Computed values

| Compound | Space group | Case | observed | Functional | Remark | Result |
|---|---|---|---|---|---|---|
| SrCaHf2O6 | P4/mmm | - | - | DFT-PBEsol | - | volume 14 A^3/atom |
| CdMnO2 | R-3m | (0001) biaxial strain, ε = +1.2% | - | DFT-r2SCAN | doubtful | density of states within about 0.2 eV of the Fermi energy 0.065 states/eV per atom; spin polarization near the Fermi level 87.72 % |
| PbCr2GeO6 | P4mm | - | - | rev-vdW-DF2 | - | magnetic moment per atom 0.4 μ_B/atom |
| Ag5CuSn2 | Pm | - | - | PET-OMat-S (machine-learned potential) | - | min. optical phonon freq. at Γ (imag. as negative) 50.32 1/cm |
| SnSi3O8 | Pmm2 | +2% uniaxial strain along [001] | - | DFT-PBE | - | a-axis lattice constant 6.174 Å; b-axis lattice constant 6.182 Å; c-axis lattice parameter 5.797 Å; ρ 4.968 g/cc; average nearest-neighbor distance ⟨d_NN⟩ 1.826 Å; minimum distance from Si to its nearest neighbors 1.725 Å |
| Ag12Sn3Sb | Pmm2 | - | - | MACE-MPA-0 (machine-learned potential) | - | E_f 0.0 eV atom⁻¹ |
| CdZnSSe | P3m1 | (11-20) biaxial strain, ε = -1.5% | - | DFT-r2SCAN | - | a-axis lattice constant 4.031 Å; c-axis lattice parameter 13.28 Å; ρ 5.057 g/cc; average nearest-neighbor distance ⟨d_NN⟩ 2.427 Å; minimum distance from Cd to its nearest neighbors 2.510 Å; maximum first-shell Cd–neighbour separation r_max 2.618 Å |
| Ba2SrTi3O9 | Cmmm | (001) biaxial strain, ε = +3% | - | DFT-PBE | - | effective mass of electrons 0.62 m_0 |
| Sn3GeSi2N8 | Pm | (001) biaxial strain, ε = -1% | - | DFT-PBE | - | a-axis lattice constant 8.250 Å; b-axis lattice constant 3.175 Å; c-axis lattice parameter 8.404 Å; ρ 5.117 g/cc; average nearest-neighbor distance ⟨d_NN⟩ 1.850 Å; minimum distance from Si to its nearest neighbors 1.739 Å |
| AlNi | R-3m | - | - | DFT (LDA) | - | density of states within about 0.2 eV of the Fermi energy 0.386 states/eV per atom; average Fermi velocity 6.505 10⁵ m/s |
| GdNi12B6 | R-3m | - | - | PBE+U | - | magnetic moment per atom 0.4 μ_B/atom |
| ZrTi | P-3m1 | - | - | DFT-PBE | - | volume 20 A^3/atom |
| Ti2PdZn | P4/mmm | -3% biaxial strain parallel to (001), zero out-of-plane strain | - | PET-OMAD-S (machine-learned potential) | doubtful: it relaxed to a cell whose proportions differ from the given one's by over 8% | min. optical phonon freq. at Γ (imag. as negative) 146.2 1/cm |
| La3NiPbO8 | Cmcm | - | - | DFT-r2SCAN | - | largest single-site spin moment (m_max) 1.870 Bohr magnetons |
| TiSi | F-43m | - | - | DFT-r2SCAN | - | volume 24 A^3/atom |
| NaNbO3 | R3m | - | NaNbO3 (Pbcm): smallest direct gap = 4.45 eV (295 K, spectroscopic ellipsometry) | GW (G₀W₀@LDA) | - | calculated E_g (direct) 4.850 eV |